Calculated properties

At the PBEsol level, HfTi2SiO8 (space group Pm) shows a density of 5.816 g/cm³, a mean distance to the nearest neighbour of 1.887 Å, a lattice constant a of 4.548 Å, a lattice constant b of 2.952 Å, a lattice constant c of 9.151 Å and a β of the conventional cell of 90.80 °.
According to LDA, a neutral antimony vacancy defect (Vac_Sb) in Bi2Ga2InSb (space group P3m1, #156) (24-atom cell, from the pure elements) (remark: doubtful: it includes the strain energy of another functional's geometry) has a formation energy of 2.52 eV.
At the PBE+D3(BJ) level, a 2D sheet of BiSbTe3 (space group P2/m, #10) (2 layers) shows a cleavage energy of 0.45 J/m2.
According to PBEsol, the (101) surface plane of body-centered tetragonal In (10.8 Å film) has a surface energy of 0.41 J/m2. Experimentally, In (I4/mmm) has a mean surface energy of 0.6 J/m².
At the PBEsol level, an oxygen dopant on a nitrogen site (O_N) (site 3 of 5) in tungsten chromium nitride (W4CrN5) (space group Amm2, #38) (10% O) shows a lattice constant a of 2.844 Å, a lattice constant b of 2.831 Å, a lattice constant c of 24.35 Å, a mean distance from the doped site to its 6 nearest neighbours of 2.175 Å and a change in volume per atom of 1.377 %.
At the r²SCAN level, a neutral Zr-on-Ti antisite in Ba3ZrTi2O9 (space group Amm2) (30-atom cell, from the pure elements) shows a formation energy of -0.87 eV.
At the PBE level, Cl6K2Te (space group Fm-3m, #225) shows a calculated band gap of 2.55 eV.
At the WC level, a tungsten dopant on a molybdenum site (W_Mo) (site 4 of 4) in Mo4SeTe7 (space group P3m1, #156) (1 in 12) (remark: doubtful: it includes the strain energy of another functional's geometry) shows a substitution energy of 0.67 eV.
At the PBEsol level, cesium palladium platinum sulfide (Cs2Pd2PtS4) (space group Fmmm, #69) (remark: doubtful) shows a hole mass (harmonic mean over directions) of 3.293 m_e.
According to PBEsol, a neutral carbon vacancy defect (Vac_C) in CSi5 (space group P-6m2, #187) (36-atom cell, C-rich) (remark: doubtful: a label or description may not fit the structure that was computed) has a formation energy of -1.16 eV.
According to r²SCAN, the (010) surface plane of GeNiPtSi (space group P2_1/m, #11) (7.1 Å film) has a density of states within about 0.2 eV of the Fermi level of 0.484 states/eV per atom.
At the PBEsol level, Ge3O8Ti (space group P3m1, #156) shows a density of 2.509 g/cm³, a mean distance to the nearest neighbour of 1.731 Å, a lattice constant a of 5.679 Å, a lattice constant c of 9.334 Å, a mean distance from Ti to its 4 nearest neighbours of 1.787 Å and a mean distance from Ge to its 4 nearest neighbours of 1.728 Å.
According to r²SCAN, the (110) surface plane of L10 CoNi (space group P4/mmm, #123) (10.3 Å film) (remark: doubtful: it includes the strain energy of another functional's geometry) has a surface energy of 2.51 J/m2.
At the PBEsol level, cubic Na3SbSe4 (space group I-43m) shows a lattice constant a of 7.407 Å, a density of 4.141 g/cm³, a mean distance to the nearest neighbour of 2.705 Å and a shortest distance between two atoms of 2.501 Å. As measured, it has a = 7.501 Å (diffraction).
At the rev-vdW-DF2 level, a neutral Mo interstitial in WMoTe4 (space group P-3m1) (36-atom cell, from the pure elements) shows a formation energy of 3.03 eV.
At the PBE level, a neutral Ta-on-Mo antisite in TaMoN2 (space group P63/mmc) (32-atom cell) shows a density of states within about 0.4 eV of the Fermi level of 0.289 states/eV per atom.
According to PBE, a sheet of WSeTe (space group P-3m1) (1 layer) has a calculated smallest direct gap of 1.515 eV.
At the PET-OMAD-S (machine-learned potential) level, ZrSn3C4 (space group P-43m) shows a shear modulus (Hill average) of 56.37 GPa, a Young's modulus (Hill average) of 147.9 GPa, a highest zone-centre vibration of the computed cell of 685.6 cm⁻¹ and an energy of mixing from ZrC and SnC in the F-43m structure of 68.24 meV/atom.
At the PBEsol level, the (11-20) surface of PbSb2O6-type CaSb2O6 (space group P-31m) (10.5 Å film) shows an ionization potential of 7.20 eV.
According to PBEsol, MgHg2 intermetallic (space group I4/mmm, #139) has a formation energy of -0.22 eV/atom. As measured, it has a formation enthalpy of -60.5 kJ/mol (298 K, Knudsen effusion mass spectrometry).
According to r2SCAN+D3(BJ), tungsten molybdenum selenide (WMoSe4) (space group Cm, #8) has a mean spacing of the layers of 6.507 Å.
At the PBEsol level, the (111) surface plane of cubic Mg2Sn (3.9 Å film) shows an ionization potential of 3.74 eV.
At the LDA level, Si substituting for P in B2NP (space group R3m) (1 in 7) shows a calculated widest gap near the Fermi level of 0.255 eV and a calculated gap between filled and empty levels of 0.000 eV.
According to PBEsol, Zn3CdO4 (space group Pm-3m) (remark: doubtful: the cell and its end members may not have kept one structure) has an energy of mixing from CdO and ZnO in the Fm-3m structure of 91.05 meV/atom.
At the SevenNet-0 (machine-learned potential) level, the (100) surface plane of cobalt nickel silicide (Co2NiSi6) (space group Immm, #71) (3.8 Å film) shows a surface energy of 1.13 J/m2.
According to PBEsol, the (11-20) surface plane of nickel molybdenum phosphide (NiMoP2) (space group P6_3/mmc, #194) (5.0 Å film) has a surface energy of 2.13 J/m2.
According to PBE, the (001) surface plane of TiAu2 intermetallic (space group I4/mmm, #139) (4.2 Å film) has a density of states within about 0.2 eV of the Fermi level of 1.037 states/eV per atom, a spin polarisation near the Fermi level of 49.41 % and a largest spin moment on one atom of 1.194 μB.
At the MACE-MPA-0 (machine-learned potential) level, BNi5Si2Ti (space group Amm2, #38) shows a bulk modulus of 187 GPa.
According to PBE, the (001) surface plane of CuAl4 intermetallic (space group C2/m, #12) (5.9 Å film) has a surface energy of 1.00 J/m2.
According to LAK, a tin dopant on an antimony site (Sn_Sb) in O3PbS3Sb2 (space group Cm, #8) (1 in 6) has a net spin moment of the cell of 1 μB and a largest spin moment on one atom of 0.302 μB.
According to r²SCAN, Zr2CN (space group Pm) has a lattice constant a of 5.514 Å, a lattice constant b of 3.246 Å, a lattice constant c of 11.24 Å and a β of the conventional cell of 90.05 °.
According to r²SCAN, the neutral silicon self-interstitial (Si_i) in Ge3Si4Sn (space group Pm, #6) (under +0.75% of biaxial strain in the (100) plane (on the ordered crystal's own axes), 32-atom cell) (remark: doubtful) has a net spin moment of the cell of 0.370 μB and a largest spin moment on one atom of 0.047 μB.